First-principles data

UNCl (P4/nmm) by r2SCAN+U and PBEsol+U -> electronic permittivity 6.79, ionic permittivity 27.4, refractive index 2.61, birefringence 0.309, reflectance below the gap 0.198, electronic polarisability 8.63 Å³ per formula unit
Sr<sub>3</sub>Sc(BO<sub>3</sub>)<sub>3</sub> (R-3) by r2SCAN meta-GGA -> electronic permittivity 3.15, ionic permittivity 7.98, refractive index 1.77, birefringence 0.035, reflectance below the gap 0.078, electronic polarisability 19.4 Å³ per formula unit
Ba<sub>4</sub>SrTe<sub>5</sub> (I4/mmm) by r2SCAN and r2SCAN+rVV10 -> electronic permittivity 5.38, ionic permittivity 5.85, refractive index 2.32, birefringence 0.001, reflectance below the gap 0.158, electronic polarisability 59.6 Å³ per formula unit
ZnCo<sub>2</sub>F<sub>6</sub> (P-31m) by r2SCAN+U and HSE06 -> electronic permittivity 2.41, ionic permittivity 4.35, refractive index 1.55, birefringence 0.048, reflectance below the gap 0.047, electronic polarisability 7.82 Å³ per formula unit
ZrTe<sub>5</sub> (Cm) by r2SCAN and r2SCAN+rVV10 -> electronic permittivity 21.6, ionic permittivity 57.5, refractive index 4.64, birefringence 2.611, reflectance below the gap 0.417, electronic polarisability 40.9 Å³ per formula unit
Sr<sub>2</sub>VS<sub>4</sub> (P2<sub>1</sub>/m) by HSE06 hybrid DFT -> electronic permittivity 5.30, refractive index 2.30, birefringence 0.162, reflectance below the gap 0.156, electronic polarisability 24.3 Å³ per formula unit
LuInO<sub>3</sub> (P6<sub>3</sub>cm) by r2SCAN meta-GGA -> electronic permittivity 4.17, ionic permittivity 9.01, refractive index 2.04, birefringence 0.041, reflectance below the gap 0.117, electronic polarisability 8.30 Å³ per formula unit
SrGeOS (Pbcm) by r2SCAN meta-GGA -> electronic permittivity 4.60, ionic permittivity 5.19, refractive index 2.14, birefringence 0.027, reflectance below the gap 0.132, electronic polarisability 11.3 Å³ per formula unit
CuTiF<sub>6</sub> (P-1) by HSE06 hybrid DFT -> electronic permittivity 2.48, refractive index 1.58, birefringence 0.036, reflectance below the gap 0.050, electronic polarisability 7.99 Å³ per formula unit
brannerite-type CuV<sub>2</sub>O<sub>6</sub> (C2/m) by r2SCAN and HSE06 -> electronic permittivity 5.14, ionic permittivity 9.00, refractive index 2.27, birefringence 0.190, reflectance below the gap 0.150, electronic polarisability 13.7 Å³ per formula unit
Ca2WN3 (P-1) by HSE06 hybrid DFT -> electronic permittivity 5.65, refractive index 2.38, birefringence 0.298, reflectance below the gap 0.166, electronic polarisability 13.3 Å³ per formula unit
ZnAlF<sub>5</sub>·2H<sub>2</sub>O (Imma) by HSE06 hybrid DFT -> electronic permittivity 2.05, refractive index 1.43, birefringence 0.041, reflectance below the gap 0.032, electronic polarisability 7.45 Å³ per formula unit
SrFe(SeO<sub>4</sub>)<sub>2</sub> (P-1) by r2SCAN+U and HSE06 -> electronic permittivity 3.10, ionic permittivity 7.92, refractive index 1.76, birefringence 0.051, reflectance below the gap 0.076, electronic polarisability 15.3 Å³ per formula unit
spinel Mg<sub>2</sub>GeO<sub>4</sub> by r2SCAN meta-GGA -> electronic permittivity 3.17, ionic permittivity 4.86, refractive index 1.78, birefringence 0.000, reflectance below the gap 0.079, electronic polarisability 7.03 Å³ per formula unit; vs experiment: refractive index = 1.769 (powder, at 589 nm, grain immersion in white light)
YBO<sub>2</sub>Te (Cmc2<sub>1</sub>) by r2SCAN meta-GGA -> electronic permittivity 4.62, ionic permittivity 5.39, refractive index 2.15, birefringence 0.534, reflectance below the gap 0.133, electronic polarisability 13.9 Å³ per formula unit
Bi3In5S12 (C2/m) by HSE06 hybrid DFT -> electronic permittivity 8.44, refractive index 2.90, birefringence 0.207, reflectance below the gap 0.238, electronic polarisability 80.0 Å³ per formula unit
V2Te2O9 (Fdd2) by HSE06 hybrid DFT -> electronic permittivity 4.58, refractive index 2.14, birefringence 0.042, reflectance below the gap 0.132, electronic polarisability 22.5 Å³ per formula unit
Mg<sub>2</sub>FeO<sub>4</sub> (Cmmm) by r2SCAN+U and HSE06 -> electronic permittivity 4.33, ionic permittivity 4.61, refractive index 2.08, birefringence 0.663, reflectance below the gap 0.123, electronic polarisability 8.95 Å³ per formula unit
KDyP<sub>4</sub>O<sub>12</sub> (C2/c) by HSE06 hybrid DFT -> electronic permittivity 2.54, refractive index 1.59, birefringence 0.008, reflectance below the gap 0.052, electronic polarisability 18.9 Å³ per formula unit
Gd<sub>6</sub>CoCl<sub>10</sub> (P-1) by r2SCAN+rVV10 and HSE06 -> electronic permittivity 4.90, ionic permittivity 3.70, refractive index 2.21, birefringence 0.275, reflectance below the gap 0.143, electronic polarisability 63.1 Å³ per formula unit
Sr<sub>4</sub>V<sub>2</sub>O<sub>9</sub> (P-3c1) by HSE06 hybrid DFT -> electronic permittivity 3.98, refractive index 1.99, birefringence 0.031, reflectance below the gap 0.110, electronic polarisability 25.3 Å³ per formula unit
Ta2Mo2O11 (R-3m) by r2SCAN and r2SCAN+rVV10 (remark: has imaginary modes) -> electronic permittivity 4.20, refractive index 2.05, birefringence 0.146, reflectance below the gap 0.118, electronic polarisability 28.2 Å³ per formula unit, highest polar longitudinal frequency 1061 cm-1
TmWO<sub>4</sub>Br (P-1) by r2SCAN meta-GGA -> electronic permittivity 3.63, ionic permittivity 5.70, refractive index 1.91, birefringence 0.083, reflectance below the gap 0.097, electronic polarisability 13.6 Å³ per formula unit
Ir(SO<sub>4</sub>)<sub>2</sub> (C2/m) by PBEsol+U (remark: has imaginary modes) -> electronic permittivity 3.52, refractive index 1.88, birefringence 0.988, reflectance below the gap 0.093, electronic polarisability 19.4 Å³ per formula unit, highest polar longitudinal frequency 1352 cm-1
BaCuZn<sub>2</sub>F<sub>8</sub> (P-1) by r2SCAN and HSE06 -> electronic permittivity 2.21, ionic permittivity 4.76, refractive index 1.49, birefringence 0.065, reflectance below the gap 0.038, electronic polarisability 11.9 Å³ per formula unit
La<sub>2</sub>MoO<sub>6</sub> (C2/c) by HSE06 hybrid DFT -> electronic permittivity 4.09, refractive index 2.02, birefringence 0.065, reflectance below the gap 0.114, electronic polarisability 16.1 Å³ per formula unit
cubic AlN (F-43m) by HSE06 hybrid DFT -> electronic permittivity 4.20, refractive index 2.05, birefringence 0.000, reflectance below the gap 0.118, electronic polarisability 2.57 Å³ per formula unit; vs experiment: electronic permittivity = 4.2 (zinc blende); AlN (wurtzite, P63mc): refractive index = 2.15 (300 K, infrared)
Ge<sub>2</sub>ON<sub>2</sub> (Cmc2<sub>1</sub>) by r2SCAN meta-GGA -> electronic permittivity 3.83, ionic permittivity 3.27, refractive index 1.96, birefringence 0.114, reflectance below the gap 0.105, electronic polarisability 8.00 Å³ per formula unit; vs experiment: Ge2ON2 (phase not stated): refractive index = 1.8 (film, GeO2 layer nitrided by long ammonia anneal)
ScWN3 (P21/m) by HSE06 hybrid DFT -> electronic permittivity 7.01, refractive index 2.65, birefringence 0.375, reflectance below the gap 0.204, electronic polarisability 10.8 Å³ per formula unit
Na<sub>2</sub>BeB<sub>2</sub>O<sub>5</sub> (C2/c) by r2SCAN meta-GGA -> electronic permittivity 2.40, ionic permittivity 3.10, refractive index 1.55, birefringence 0.101, reflectance below the gap 0.047, electronic polarisability 7.81 Å³ per formula unit
Ca<sub>2</sub>W<sub>3</sub>O<sub>8</sub> (Cm) by HSE06 hybrid DFT -> electronic permittivity 5.20, refractive index 2.28, birefringence 0.611, reflectance below the gap 0.152, electronic polarisability 22.8 Å³ per formula unit
double perovskite Sr<sub>2</sub>SmSbO<sub>6</sub> by r2SCAN meta-GGA -> electronic permittivity 3.76, ionic permittivity 13.3, refractive index 1.94, birefringence 0.011, reflectance below the gap 0.102, electronic polarisability 16.6 Å³ per formula unit